Formula & Symmetry & System & observed & Functional & V/N [Å^3/atom] \\
\hline
zinc-blende CdTe & F-43m & +3.6% biaxial strain in the (001) plane & unstrained CdTe (F-43m): volume = 34.01 Å³/atom (diffraction) & MACE-MPA-0 (machine-learned potential) & 37.4 \\